PBEsol predicts that ordered Mg$_{0.5}$Cd$_{0.5}$TlF$_{3}$ (No. 123) (at 3 GPa) (remark: doubtful) has a reciprocal of the direction-averaged inverse hole effective mass of 0.836 mₑ.
rVV10 gives C$_{12}$H$_{6}$N$_{2}$O$_{2}$S$_{2}$ (No. 14) (at 2 GPa) (remark: doubtful: the cell isn't fully relaxed) a V/N of 10.3 Å^3/atom. Experimentally, C12H6N2O2S2 (P21/c) at ambient pressure has a volume of 11.47 Å³/atom (171 K, diffraction).
PET-OMat-S (machine-learned potential) gives Fe$_{7}$Sn (No. 139) a c$_{44}$ of 100.2 GPa, a ν$_{VRH}$ of 0.296, a longitudinal acoustic velocity (polycrystalline average) of 4.943 km s⁻¹, an aggregate shear-wave velocity V$_{S}$ of 2.663 km s⁻¹ and an elastic-constant Debye temperature T$_{D}$ of 379.9 K.
r2SCANh gives Sc4C3 (I-43d) (-0.8% biaxial strain in the (110) plane) a calculated E$_{g}$ of 1.01 eV.